defect chalcopyrite manganese selenogallate, -0.5% [001] uniaxial strain by WC -> calculated band gap E_g 1.01 eV [experiment: unstrained MnGa2Se4 (I-4): band gap 2.5 eV (single crystal, 298 K, optical absorption edge)]